Computed values

When unstrained ZnGa2O4 (Fd-3m) is measured, the highest zone-centre phonon is 706 cm⁻¹ (powder, Raman). With GGA-PBEsol, we obtain for spinel ZnGa2O4 (space group #227) (-1.5% uniaxial strain along [111], other dimensions held) (remark: without LO-TO splitting) a highest Γ-point phonon frequency of 697 cm⁻¹.
Calculations on Rb3YCl6 (space group R-3) with HSE yield an electron effective mass m* of 0.48 mₑ.
With DFT-LDA, we obtain for Sn2SiGeSe6 (space group P21) an electron effective mass m* of 0.82 mₑ.
Calculations on CaZn2GaAl (space group #5) with r²SCAN yield a cell volume per atom of 18.9 Å³/atom.
Calculations on Nb3VS10 (space group #6) with HSE06+D3(BJ) yield a calculated E_gap of 0.88 eV.
With DFT-LDA, we obtain for F (space group #64) (at 1 GPa) a wavenumber of the lowest-lying optical phonon at the Brillouin zone centre (negative if imaginary) of 71.11 cm⁻¹.
With r2SCAN+rVV10, we obtain for LiInGe2O6 (space group #146) a cell volume per atom of 9.7 Å³/atom.
With r²SCAN, we obtain for YCoP2 (space group #119) a wavenumber of the lowest-lying optical phonon at the Brillouin zone centre (negative if imaginary) of 166.3 cm⁻¹.
Calculations on Te4As3PI4 (space group #156) (+1.6% uniaxial strain along [1-100]) with rVV10 (remark: without LO-TO splitting) yield a highest Γ-point phonon frequency of 237 cm⁻¹.
Calculations on In2GaP3 (space group P3m1) (-0.75% biaxial strain in the (0001) plane) with DD-RSH-CAM yield a calculated minimum direct energy gap of 1.321 eV.
With WC, we obtain for beta-KrF2 (at 0.5 GPa) a calculated E_gap of 2.72 eV.
When MnFeNiGa (F-43m) at ambient pressure is measured, the saturation moment per atom is 0.8625 μB (5 K, SQUID magnetometry). With SCAN, we obtain for MnFeNiGa (space group F-43m) (at 10 GPa) a magnetic moment of 1.01 μB per atom.